{"compound": "BaSrTi2O6", "space_group": "Fm-3m", "method": "PBE", "directional harmonic mean hole mass ⟨1/mh*⟩⁻¹ [m₀]": 1.159}
{"compound": "TaW4GeSi9", "space_group": "I4mm", "system": "+1% biaxial strain in the (001) plane", "method": "PBE", "ε⊥ (normal to the (001) plane) [%]": -0.376}
{"compound": "Ge2InSbTe5", "space_group": "P-3m1", "system": "P-3m1 order with 0% unlike pairs", "method": "r2SCAN+rVV10", "remark": "doubtful: it includes the strain energy of another functional's geometry", "energy difference ΔE with respect to the P3m1 ordered configuration [meV per atom]": -12.39}
{"compound": "AuLi₂KO₂", "space_group": "I4mm", "system": "uniaxial strain ∥ [110]: +0.5%", "method": "SevenNet-0 (machine-learned potential)", "energy relative to the unstrained structure [meV per atom]": 0.080, "σ (uniaxial, tension positive) [GPa]": 0.319}
{"compound": "ZnHgCdS₃", "space_group": "Imm2", "method": "AM05", "remark": "doubtful: it includes the strain energy of another functional's geometry", "ΔHf [eV atom⁻¹]": -0.53}
{"compound": "HgCd₂Te₃", "space_group": "I-4m2", "method": "Stillinger-Weber (force field)", "bulk modulus [GPa]": 43}
{"compound": "VWTiC₂", "space_group": "R3m", "system": "+1.2% equibiaxial strain in (0001)", "method": "PET-MAD-S 1.6 (machine-learned potential)", "energy relative to the unstrained structure [meV per atom]": 4.209, "average in-plane stress (tensile positive) [GPa]": 4.945}
{"compound": "lead scandium niobate (Pb₂ScNbO₆)", "space_group": "Pmm2", "method": "PBE", "remark": "doubtful", "electron effective mass m* [m₀]": 0.81}
{"compound": "CoFe₃S₂Se₂", "space_group": "Pm", "system": "uniaxial strain ∥ [100]: -2%", "method": "LDA", "calculated E_gap [eV]": 0.00}
{"compound": "TiSiP₂I₂", "space_group": "Pm", "system": "P = 2 GPa", "method": "r2SCAN+D3(BJ)", "calculated E_gap [eV]": 0.00}
{"compound": "Sm2TiAlO6", "space_group": "P4/mmm", "method": "SevenNet-l3i5 (machine-learned potential)", "ΔHf [eV atom⁻¹]": -3.11}
{"compound": "Zr₂SnPbO₆", "space_group": "P4/mmm", "method": "PBEsol", "remark": "doubtful", "electron effective mass m* [m₀]": 0.25}
{"compound": "ordered Sc₀.₅Ga₀.₅N", "space_group": "R-3m", "method": "PBEsol", "static relative permittivity": 46.2}
{"compound": "GaTh", "space_group": "Pnma", "measured": "volume = 25.58 Å³/atom (diffraction)", "method": "r²SCAN", "atomic volume [Å³ per atom]": 25.7}
{"compound": "ordered CuSe₀.₅Te₀.₅", "space_group": "P-6m2", "method": "PET-OMat-S (machine-learned potential)", "remark": "without LO-TO splitting", "highest optical phonon frequency at Γ [cm⁻¹]": 163}
{"compound": "Nb₃HfSi₄", "space_group": "Pm", "method": "PBEsol", "atomic volume [Å³ per atom]": 15.5}
{"compound": "MoHfLi₂O₆", "space_group": "R3", "system": "+0.8% equibiaxial strain in (0001)", "method": "PBEsol", "a-axis length [Å]": 5.256, "unit-cell edge length c [Å]": 14.06, "density ρ [g/cm3]": 5.689, "average distance from each atom to its closest neighbor [Å]": 1.941, "distance from oxygen to the closest atom in its first coordination shell [Å]": 1.829, "longest O bond length in the first coordination shell [Å]": 2.110}
{"compound": "ZrVS4", "space_group": "P-6m2", "system": "on the lattice of ZrMoS4", "method": "vdW-DF", "calculated E_gap [eV]": 0.00}
{"compound": "Rb3ZnCl5", "space_group": "I4/mcm", "method": "PBEsol", "remark": "doubtful", "directional harmonic mean hole mass ⟨1/mh*⟩⁻¹ [m₀]": 2.622}
{"compound": "W4Se5Te3", "space_group": "Cm", "system": "+1.5% uniaxial strain along [001], other dimensions held", "method": "PBE+D3(BJ)", "directional harmonic mean hole mass ⟨1/mh*⟩⁻¹ [m₀]": 0.976, "energy relative to the unstrained structure [meV per atom]": 2.549, "σ (uniaxial, tension positive) [GPa]": 2.477}
{"compound": "beta-tridymite silica", "system": "+0.8% equibiaxial strain in (10-10)", "measured": "unstrained SiO2 (β-tridymite, P63/mmc): a = 5.04, c = 8.24 Å (high-temperature phase), density = 2.22 g/cm³", "method": "r²SCAN", "unit-cell edge length c [Å]": 8.610, "density ρ [g/cm3]": 1.952, "average distance from each atom to its closest neighbor [Å]": 1.606, "distance from oxygen to the closest atom in its first coordination shell [Å]": 1.604, "longest O bond length in the first coordination shell [Å]": 1.610, "ε⊥ (normal to the (10-10) plane) [%]": -0.759}
{"compound": "Fe₂LaSrO₆", "space_group": "P4/mmm", "method": "MACE-MPA-0 (machine-learned potential)", "second-order elastic constant C44 [GPa]": 88.64, "VRH Poisson's ratio": 0.274, "polycrystalline longitudinal elastic wave velocity vl [km/s]": 6.736, "polycrystalline shear wave velocity [km/s]": 3.758, "Debye temperature from elastic wave velocities [K]": 541.0}
{"compound": "4H-silicon carbide", "system": "-2.4% equibiaxial strain in (0001)", "measured": "SiC (4-layer polytype, P63mc): size of the birefringence = 0.0543 (doped, at 584 nm, interference fringes in a prism)", "method": "PBEsol", "remark": "doubtful", "double refraction (ne − no)": 0.095}
{"compound": "magnesium fluoride (MgF₂)", "space_group": "Imma", "system": "starting from the Imma phase", "measured": "MgF2 (P42/mnm): band gap = 12.4 eV (reflectance)", "method": "revPBE+D3(BJ)", "calculated minimum direct band gap [eV]": 6.505}